Computed values

W6PtAl in P-4m2, tetragonal
functional: GGA-PBE
calculated band gap: 0.00 eV

Pb4HgS4Se in Cm, monoclinic
functional: HSE06@PBE
calculated band gap: 1.01 eV

MnPdAgIn in F-43m, cubic
functional: revPBE
remark: without LO-TO splitting
ω_max(Γ): 166 cm⁻¹

ordered GaSe0.5S0.5 in P-6m2, hexagonal
functional: PET-OMat-S+D3(BJ) (machine-learned potential)
VRH shear modulus G: 21.05 GPa
VRH-averaged elastic modulus E: 52.21 GPa
elastic stiffness c11: 105.2 GPa
elastic stiffness c12: 25.39 GPa
elastic stiffness c13: 7.61 GPa
elastic stiffness c33: 43.57 GPa

Sr2NiTaO6 in Fm-3m, cubic
functional: PBE+U
lattice constant a: 7.974 Å

platinum(IV) selenide (PtSe2) in P-3m1, trigonal, same cell size and shape as PtS2
functional: r2SCAN+rVV10
remark: doubtful: it relaxed to a cell whose proportions differ from the given one's by over 8%
DOS near E_F (about ±0.2 eV): 0.178 states/eV per atom
average v_F: 4.077 10⁵ m/s

tin(IV) sulfide (SnS2) in Fd-3m, cubic
functional: r²SCAN
calculated minimum vertical band gap: 1.607 eV
experiment: SnS2 (CdI2 type (C6), P-3m1): smallest direct gap = 2.88 eV (direct transition, optical absorption)

TiNiTe4 in P2/m, monoclinic
functional: MACE-MPA-0 (machine-learned potential)
cell volume per atom: 26.0 Å^3/atom

CdSb4 in P2_1/c, monoclinic
functional: GGA-PBE
lattice constant a: 6.223 Å
length of lattice vector b: 6.028 Å
c lattice constant: 9.052 Å
ρ: 5.864 g cm⁻³
average nearest-neighbor distance: 2.877 Å
angle β between the conventional lattice vectors a and c: 90.60 °

ordered Mg0.25Hg0.25Zn0.5S in P3m1, trigonal
functional: MACE-MPA-0 (machine-learned potential)
bulk modulus: 58 GPa

WS2 in P63/mmc, +3% uniaxial strain along [11-20]
functional: PBE0
calculated band gap: 2.12 eV
experiment: unstrained WS2 (P63/mmc): band gap = 1.4 eV (bulk, indirect)

YScSi2O7 in C2, monoclinic, under +5.4% shear between [010] and [100]
functional: GW (G₀W₀@PBE)
calculated minimum vertical band gap: 7.555 eV

WMoS4 in P-6m2, +2% biaxial strain in the (0001) plane, other dimensions held
functional: GW (G₀W₀@LDA)
calculated band gap: 1.12 eV
experiment: unstrained WMoS4 (alloy, P63/mmc): band gap = 1.4 eV (photoluminescence at ambient conditions)

TiWCo4 in F-43m, cubic, (111) biaxial strain, ε = +1.5%
functional: EAM (force field)
strain energy E_s: 5.774 meV per atom
mean in-plane stress (negative in compression): 4.616 GPa

AlCu in R-3m, rhombohedral
functional: GGA-PBEsol
ρ: 5.640 g cm⁻³
average nearest-neighbor distance: 2.581 Å
lattice constant a: 2.750 Å
c lattice constant: 12.21 Å
smallest separation between any copper atom and another atom: 2.581 Å
experiment: AlCu (η, C2/m): density = 5.31 g/cm³

CaMnTe2 in C2/m, monoclinic
functional: GGA-PBE
remark: doubtful
average electron effective mass: 0.56 m₀